monoclinic FeCo6Ga3 intermetallic [P21/m, no. 11] was studied in r2SCAN, where its atomic volume equals 11.6 A^3/atom.
Within r2SCAN, YFePt6 [P4/mmm] is found to have an atomic volume of 16.0 A^3/atom.
C12H22Se2Si2 [P-1] was studied in r2SCAN+rVV10, where its atomic volume equals 10.6 A^3/atom. In the lab, it shows a volume of 11.21 Å³/atom (200 K, diffraction).
Within r2SCAN+U, tetragonal Ba2Cu2Cm2Ti2O11 [P4/mmm, no. 123] is found to have an atomic volume of 12.7 A^3/atom.
Within r2SCAN, cubic Pr3Tl intermetallic [Pm-3m, no. 221] is found to have an atomic volume of 31.8 A^3/atom. Experimentally, it has a volume of 31.44 Å³/atom (diffraction).
Within r2SCAN+rVV10, triclinic C24H26N6O4 [P-1, no. 2] is found to have an atomic volume of 8.6 A^3/atom.
monoclinic HfZr2NiPd3As4 [Pm, no. 6] was studied in r2SCAN, where its atomic volume equals 17.6 A^3/atom.
Within r2SCAN, hexagonal hafnium titanium phosphide HfTiP [P-62m, no. 189] is found to have an atomic volume of 16.0 A^3/atom.
hexagonal Zn2GaAl3 intermetallic [P63/mmc, no. 194] was studied in r2SCAN, where its atomic volume equals 15.6 A^3/atom.
Within r2SCAN+U, monoclinic Ba2Mn2PO3F7 [P21/c, no. 14] is found to have an atomic volume of 14.9 A^3/atom.
Within r2SCAN, tetragonal rubidium potassium zinc fluoride Rb2KZnF6 [I4/m, no. 87] is found to have an atomic volume of 17.1 A^3/atom.
Within r2SCAN, tetragonal Ca3Pd5Ga2 intermetallic [P4/mbm, no. 127] is found to have an atomic volume of 19.2 A^3/atom.
Within r2SCAN, Am2(CN2)Cl2 [C2/m] is found to have an atomic volume of 20.4 A^3/atom.
Within r2SCAN+rVV10, monoclinic magnesium indium fluoride MgInF3 [C2/m, no. 12] is found to have an atomic volume of 15.8 A^3/atom.
Tl3La2DyTe6 [C2/m] was studied in r2SCAN+rVV10, where its atomic volume equals 36.2 A^3/atom.
Cs2RbGe2Br7 [C2/m] was studied in r2SCAN+rVV10, where its atomic volume equals 36.1 A^3/atom.
monoclinic potassium barium rhenium nitride KBa2ReN4 [P21, no. 4] was studied in r2SCAN, where its atomic volume equals 20.0 A^3/atom.
Within r2SCAN, tetragonal La5Sc4Ga4 intermetallic [I4/m, no. 87] is found to have an atomic volume of 27.8 A^3/atom.
monoclinic C14H9ClN2O2 [P21, no. 4] was studied in r2SCAN+rVV10, where its atomic volume equals 10.2 A^3/atom.
Within r2SCAN+rVV10, tetragonal RbAg2SbS4 [I-42m, no. 121] is found to have an atomic volume of 25.3 A^3/atom. In the lab, RbAg2SbS4 (P3221) shows a volume of 26.49 Å³/atom (diffraction).
BaMgCdBr6 [P-31c] was studied in r2SCAN+rVV10, where its atomic volume equals 32.7 A^3/atom.
Within r2SCAN, trigonal La7Y2 intermetallic [P-31m, no. 162] is found to have an atomic volume of 37.5 A^3/atom.
Within r2SCAN, monoclinic sodium chromium tantalum sulfide Na3Cr3TaS8 [C2/m, no. 12] is found to have an atomic volume of 18.9 A^3/atom.
monoclinic gold indium telluride Au2InTe3 [Cc, no. 9] was studied in r2SCAN+rVV10, where its atomic volume equals 31.5 A^3/atom.
monoclinic Sr2Zn2Al intermetallic [C2/m, no. 12] was studied in r2SCAN, where its atomic volume equals 27.1 A^3/atom.
Within r2SCAN, tetragonal V2MnCo intermetallic [P4/mmm, no. 123] is found to have an atomic volume of 11.9 A^3/atom.
Within r2SCAN+rVV10, monoclinic potassium sodium neptunium selenide KNaNpSe3 [P21/m, no. 11] is found to have an atomic volume of 28.1 A^3/atom.
Mg8Au2Ga3 [Cmmm] was studied in r2SCAN, where its atomic volume equals 20.9 A^3/atom.
orthorhombic BaAg2AsSe4 [I222, no. 23] was studied in r2SCAN+rVV10, where its atomic volume equals 26.8 A^3/atom.
monoclinic Ce4Co2Sn5 intermetallic [C2/m, no. 12] was studied in r2SCAN, where its atomic volume equals 25.6 A^3/atom.
Within r2SCAN, monoclinic praseodymium neodymium plutonium nitride Pr2Nd3PuN6 [C2/m, no. 12] is found to have an atomic volume of 16.9 A^3/atom.
Bi2ZnTiO6 [I4mm] was studied in r2SCAN, where its atomic volume equals 13.3 A^3/atom.